Computed values

Compound; Symmetry; System; Theory; Result; observed
Hf2CSn MAX phase; -; -; DFT (PBE); "lattice constant a 3.341 Å; lattice constant c 14.49 Å"; a = 3.32, c = 14.388 Å
In3GaAl3As7; Cm; S substituting for As (site 3 of 7), 1 in 21; DFT (PBEsol); "lattice constant a 7.176 Å; lattice constant b 4.155 Å; lattice constant c 23.70 Å; mean distance from the doped site to its 4 nearest neighbours 2.507 Å; change in volume per atom 0.177 %"; -
Mn2NiZn; P4/mmm; -; DFT (PBEsol); "lattice constant a 2.893 Å; lattice constant c 5.881 Å; density 7.891 g/cm³; mean distance to the nearest neighbour 2.499 Å; shortest distance between two atoms 2.478 Å"; -
Ga3AlIn2N6; P31m, trigonal; -; DFT (PBEsol); "lattice constant a 5.687 Å; lattice constant c 5.328 Å; density 6.117 g/cm³; mean distance to the nearest neighbour 1.949 Å; shortest distance between two atoms 1.860 Å"; -